First-principles data

formula, symmetry, system, theory, atomic volume [A^3/atom], experiment
molybdenum gallium carbide (Mo₂GaC), P6̄m2, -, PBEsol, 12.8, -
intermetallic Nb₂Cu, P2₁/m, -, r2SCAN, 15.8, -
intermetallic Ag₃Pd, Pm3̄m, -, HSE06, 16.9, -
intermetallic TiRhCu₂, I4/mmm, -, r²SCAN+rVV10, 12.8, -
Al₅AsSb₄, R3m, P = 2 GPa, r2SCAN, 27.3, -
molybdenum vanadium tantalum carbide (MoV₂TaC₄), Pmm2, -, SOGGA, 9.7, -
chalcopyrite CuInSe2, I-42d, -, r²SCAN+D3(BJ)-ATM, 24.3, volume = 24.29 Å³/atom (diffraction)
intermetallic IrAgSn₄, P4/mmm, -, HSE06, 23.3, -
Al₂Bi₃Ga₂P, P3m1, -, PBEsol, 28.6, -
potassium tin selenide (KSnSe₃), P1̄, -, PBEsol, 31.0, -
intermetallic LaCu₂Au, P4/mmm, -, vdW-DF3-opt1, 19.6, -
intermetallic W₂Cr₃Fe, Amm2, -, r²SCAN+rVV10, 12.9, -
BIn₃N₂P₂, P4̄m2, ε_biax = +0.75% in the (001) plane, TM, 16.7, -
chalcopyrite CuGaSe₂, I4̄2d, P = 1 GPa, LDA, 20.5, "CuGaSe2 (I-42d) at ambient pressure: volume = 21.76 Å³/atom (293 K, diffraction)"
intermetallic TaRhCu₄, F4̄3m, -, r2SCAN, 12.6, -
intermetallic Pt₃Ag₅, R3̄m, -, optB88-vdW, 16.7, -